Computed values

TaTcIrGa (space group F$\bar{4}$3m) / HSE06 / theoretical minimum direct band gap: 0.94 eV / theoretical E$_g$^SOC: 0.21 eV / theoretical E$_g$^dir (with SOC): 1.01 eV
Rb3MnCl6 (space group P21/c) / HSE06 / theoretical minimum direct band gap: 1.81 eV
Sr2PdSn2O8 (space group C2/m) / GW (G0W0@r²SCAN) / theoretical minimum direct band gap: 4.19 eV / quasiparticle weight at the valence band maximum: 0.74 / QP renormalization factor Z$_{CBM}$: 0.76 / theoretical E$_g$^SOC: 4.19 eV / theoretical E$_g$^dir (with SOC): 4.19 eV
LiCrZrS$_4$ (space group Imma) / r²SCAN / theoretical minimum direct band gap: 1.39 eV
ZrTiS$_4$ (space group P$\bar{3}$m1) / r²SCAN+rVV10 / theoretical minimum direct band gap: 0.66 eV
Cr2S3 (space group P-31c) / HSE06 / theoretical minimum direct band gap: 1.38 eV [experimental value: Cr2S3 (R-3): band gap 0.98 eV (powder, UV-Vis absorption)]
CrF3 (space group Pm-3m) / HSE06 / theoretical minimum direct band gap: 5.03 eV
RbCdAuSe$_2$ (space group Cmme) / HSE06 / theoretical minimum direct band gap: 2.89 eV / theoretical E$_g$^SOC: 2.49 eV / theoretical E$_g$^dir (with SOC): 2.74 eV
K$_3$(SeO$_4$)F (space group I4/mcm) / HSE06 / theoretical minimum direct band gap: 6.33 eV / theoretical E$_g$^SOC: 6.22 eV
TiS$_3$ (space group Cmcm) / r²SCAN+rVV10 / theoretical minimum direct band gap: 0.40 eV [experimental value: TiS3 (P21/m): band gap 1.3 eV]
KNa$_3$Au$_2$P$_2$ (space group Pm) / HSE06 / theoretical minimum direct band gap: 1.16 eV / theoretical E$_g$^SOC: 0.87 eV / theoretical E$_g$^dir (with SOC): 1.09 eV
BaY$_3$F$_{11}$ (space group Pmma) / HSE06 / theoretical minimum direct band gap: 7.86 eV / theoretical E$_g$^SOC: 7.71 eV
NaInGeS3 (space group P21/m) / HSE06 / theoretical minimum direct band gap: 1.87 eV / theoretical E$_g$^SOC: 1.69 eV
Pb$_2$MoO$_3$F$_4$ (space group Cc) / r²SCAN / theoretical minimum direct band gap: 3.32 eV / theoretical E$_g$^SOC: 3.28 eV
AcCuZr$_2$N$_4$ (space group Cmcm) / HSE06 / theoretical minimum direct band gap: 0.88 eV / theoretical E$_g$^SOC: 0.83 eV / theoretical E$_g$^dir (with SOC): 0.87 eV
Cs$_2$CoBr$_4$ (space group P2$_1$/m) / r²SCAN+U+rVV10 / theoretical minimum direct band gap: 3.30 eV